Calculated properties

TaNbW2C2N2 (Pmm2, no. 25), 1 + 1 superlattice / r2SCAN / volume 10.7 Å³/atom
CoPt2Ni (Pmmm, no. 47) / PBEsol / volume 12.9 Å³/atom
WZ indium(III) arsenide / PBE / volume 29.6 Å³/atom; vs experimental value: InAs (F-43m): volume = 27.79 Å³/atom (diffraction)
Ti2Pt2SiGe (P-4m2, no. 115), 2 + 2 superlattice / LDA / volume 16.7 Å³/atom